Crystal & Space group & Theory & Atomic volume [Å³ per atom] & expt. \\
\hline
PrZn & Pm-3m & r2SCAN & 25 & volume 24.72 Å³/atom (diffraction) \\
HfNi$_{3}$Rh$_{3}$B$_{3}$ & P6$_{3}$mc & r2SCAN & 11 & - \\